Computed values

compound & symmetry & system & method & result & measured \\
\hline
CoPd3Se4 & P4_2/m & double counting: fixed, bands: r2scan, kelvin: 600 & r2SCAN+DMFT at 600 K with a fixed double counting & magnetic ions' share of the states at the poorer edge of the gap by DMFT, taken as 0 if there is no gap or a wide band sets it 0.00 % & - \\
Be13Si3B6C2 & P-4m2 & - & HSE06 & calculated band gap 0.57 eV & - \\
Rb2Sn2O3 & R-3m & - & AFQMC on the volume (with the RPA's size correction and r2SCAN's curve) & bulk modulus by AFQMC 30 GPa; volume by AFQMC 22.60 Å³ per atom & volume = 23.07 Å³/atom (diffraction) \\
MgGeBi2(100) surface & I-42d & - & r2SCAN+rVV10 & surface energy 0.54 J/m2 & - \\